DFT results

formula, space group, system, experiment, theory, remark, result
Ti2SiSn, P-6m2, -, -, PBEsol, -, mean atomic volume 17.1 Å3/atom
SnZnO2, P4mm, at 4 GPa, -, HSE06@PBE, -, calculated electronic band gap 1.57 eV
4H-CdI2, P63mc, -, "CdI2 (phase not stated): static permittivity 12.9 (in the basal plane, infrared reflectivity)", PBE+D3(BJ), -, static ε_r 10.8
CaHgGeSb2, P-6m2, -0.8% biaxial strain in the (0001) plane, -, PET-OMAD-S (machine-learned potential), -, strain energy E_s 0.957 meV atom⁻¹; avg. in-plane stress (+ = tension) -0.668 GPa
CuCl, -, two-dimensional crystal, -, PET-MAD-S 1.6 (machine-learned potential), -, mean in-plane stiffness (2D Young's modulus) 16.41 N/m
Ge7C, P3m1, -, -, PBEsol, -, mean atomic volume 20.0 Å3/atom
Na3BiCr2O6, C2/m, -, -, PBE+U, -, net spin moment 0.50 μB/atom
Hg3S2Se, I-4m2, -, -, PET-OMat-S (machine-learned potential), -, formation energy -0.14 eV/atom
CuIn2Te4, I-4, -, -, PBE, doubtful: it includes the strain energy of another functional's geometry, formation energy -0.21 eV/atom
cubic SrTiO3, Pm-3m, -, "shear modulus 115 GPa, Young's modulus 267 GPa, C11 316 GPa (cubic perovskite), C12 102.5 GPa (cubic perovskite, single crystal, 295 K), C44 121.5 GPa (cubic, single crystal, 298 K, adiabatic), Poisson's ratio 0.232 (bulk)", rigid-ion Morse (force field), -, G_H 96.32 GPa; Young's modulus (Voigt–Reuss–Hill average) 242.8 GPa; elastic stiffness c11 255.1 GPa; elastic stiffness c12 125.9 GPa; elastic stiffness c44 125.9 GPa; isotropic Poisson ratio (VRH) 0.261
Ge5STe4, I4/mmm, -, -, PBE, -, mean atomic volume 26.0 Å3/atom
CsBa2PI2, P-6m2, +2.25% shear strain between [0001] and [11-20], -, GW (G0W0@PBEsol), -, calculated electronic band gap 2.00 eV
Sn4Se3STe4, -, "sheet, +2% biaxial strain in its plane", -, PBE, doubtful, valence band maximum below the vacuum level 6.04 eV
Li8GeO6, P63cm, +0.5% uniaxial strain along [1-100], unstrained Li8GeO6 (P63cm): volume 9.37 Å³/atom (diffraction), PET-OMat-S (machine-learned potential), -, mean atomic volume 9.6 Å3/atom
La4CuInO8, C2/m, -, -, PBEsol, -, density 6.957 g/cm3; ⟨d_NN⟩ 2.169 Å; a-axis length 12.41 Å; lattice constant b 5.560 Å; cell length c 5.963 Å; angle between the a and c axes of the conventional cell 91.35 degrees
B2 NiAl, Pm-3m, at 8 GPa, NiAl (Pm-3m) at ambient pressure: volume 11.96 Å³/atom (diffraction), MEAM (force field), -, mean atomic volume 11.4 Å3/atom
Si5C3Ge2, R3m, -0.5% biaxial strain in the (0001) plane, -, GFN1-xTB (tight binding), -, calculated electronic band gap 0.00 eV
K3NaCrCl6, R-3m, at 4 GPa, -, LDA, -, mean atomic volume 22.8 Å3/atom
Pb2SSe, -, "two-dimensional crystal, +4% uniaxial strain along a shortest lattice vector", -, LDA, doubtful, EA 3.78 eV
β-Si3N4, -, -, "highest zone-centre phonon 1045 cm⁻¹ (beta, ceramic, 300 K, micro-Raman)", PBEsol, without LO-TO splitting, ω_max(Γ) 1040 cm-1
Sn3V2O8, -, two-dimensional crystal, -, revPBE, -, electron effective mass 1.41 m0
Pb2ZrTiO6, P4mm, -, -, PBEsol, -, "calculated direct gap E_g,dir 2.773 eV"
Cd4S3Se, Pmm2, +0.8% biaxial strain in the (001) plane, -, PBE, -, strain energy E_s 0.486 meV atom⁻¹; avg. in-plane stress (+ = tension) 0.361 GPa
PbSi2C3, I-4m2, -, -, PBEsol, -, lowest zone-center optical phonon frequency (negative if imaginary) 141.4 cm-1